When LaSeF in P63/mmc is calculated with r²SCAN, the r2SCAN band gap without spin-orbit coupling is 2.72 eV. Experiment gives LaSeF (P4/nmm) a band gap of 2.3 eV (powder, diffuse reflectance).

When K2SrCu2Cl6 in C2/m is calculated with r²SCAN, the r2SCAN band gap without spin-orbit coupling is 2.73 eV.

When Sn6GeF16 in C2/c is calculated with r²SCAN, the r2SCAN band gap without spin-orbit coupling is 4.04 eV.

We ran r²SCAN on PbAlO(BO3) in Pbcn and found that its r2SCAN band gap without spin-orbit coupling is 3.12 eV.

We ran r²SCAN on Cs2HgCdF6 in Fm-3m and found that its r2SCAN band gap without spin-orbit coupling is 2.45 eV.

We ran r²SCAN on AcTc2O8Br in C2/m and found that its r2SCAN band gap without spin-orbit coupling is 2.33 eV.

When K3RhO4 in P-1 is calculated with r²SCAN, the r2SCAN band gap without spin-orbit coupling is 0.96 eV.

When SF6 in C2/m is calculated with r²SCAN, the r2SCAN band gap without spin-orbit coupling is 7.43 eV.

When C26H39Cl2N2O4Sc in C2 is calculated with r²SCAN, the r2SCAN band gap without spin-orbit coupling is 3.26 eV.

When Li2ZrI6 in R-3 is calculated with r²SCAN, the r2SCAN band gap without spin-orbit coupling is 2.01 eV.

When Sr2LaPaO6 in P21/c is calculated with r²SCAN, the r2SCAN band gap without spin-orbit coupling is 3.85 eV.

We ran r²SCAN on HfO(SO4) in Pnma and found that its r2SCAN band gap without spin-orbit coupling is 4.82 eV.

We ran r²SCAN on ZrO2 in C2/m and found that its r2SCAN band gap without spin-orbit coupling is 4.95 eV. In the lab, ZrO2 (phase not stated) shows a band gap of 5.7 eV (approximate).

We ran r²SCAN on CdBrCl in R3m and found that its r2SCAN band gap without spin-orbit coupling is 3.59 eV.

When C14H14BrNO3 in P-1 is calculated with r²SCAN, the r2SCAN band gap without spin-orbit coupling is 2.72 eV.

When Cs3KHg2F8 in P-3m1 is calculated with r²SCAN, the r2SCAN band gap without spin-orbit coupling is 3.46 eV.

When BaSnI4 in C2/m is calculated with r²SCAN, the r2SCAN band gap without spin-orbit coupling is 2.38 eV.

We ran r²SCAN on Sr2SnO4 in Cmce and found that its r2SCAN band gap without spin-orbit coupling is 3.67 eV. Measurements on it find an optical gap of 4.6 eV (roughly, at an unstated temperature, by optical absorption).

We ran r²SCAN on SiAs2 in C2/m and found that its r2SCAN band gap without spin-orbit coupling is 0.65 eV.

When RbLi2Br2Cl in Cmcm is calculated with r²SCAN, the r2SCAN band gap without spin-orbit coupling is 5.28 eV.

We ran r²SCAN on Sr2PdF6 in Cmce and found that its r2SCAN band gap without spin-orbit coupling is 2.02 eV.

When TlAlCr2O8 in C2/m is calculated with r²SCAN, the r2SCAN band gap without spin-orbit coupling is 2.61 eV.

When CsMgZnCl5 in C2/c is calculated with r²SCAN, the r2SCAN band gap without spin-orbit coupling is 5.08 eV.

When RhSbO4 in P21/c is calculated with r²SCAN, the r2SCAN band gap without spin-orbit coupling is 0.90 eV.

When TlCd2InF8 in P2/m is calculated with r²SCAN, the r2SCAN band gap without spin-orbit coupling is 2.50 eV.

When CaCuCl3 in C2/c is calculated with r²SCAN, the r2SCAN band gap without spin-orbit coupling is 2.61 eV.

When LaHIBr in R3m is calculated with r²SCAN, the r2SCAN band gap without spin-orbit coupling is 3.66 eV.

We ran r²SCAN on Rb3AlCl6 in P21/c and found that its r2SCAN band gap without spin-orbit coupling is 5.56 eV.

When Na2PbHfCl8 in P2/m is calculated with r²SCAN, the r2SCAN band gap without spin-orbit coupling is 2.84 eV.

When LiY3SiS7 in P63 is calculated with r²SCAN, the r2SCAN band gap without spin-orbit coupling is 2.68 eV.

We ran r²SCAN on C24H40O2 in P-1 and found that its r2SCAN band gap without spin-orbit coupling is 4.42 eV.

We ran r²SCAN on Rb2PdBrCl3 in Amm2 and found that its r2SCAN band gap without spin-orbit coupling is 1.70 eV.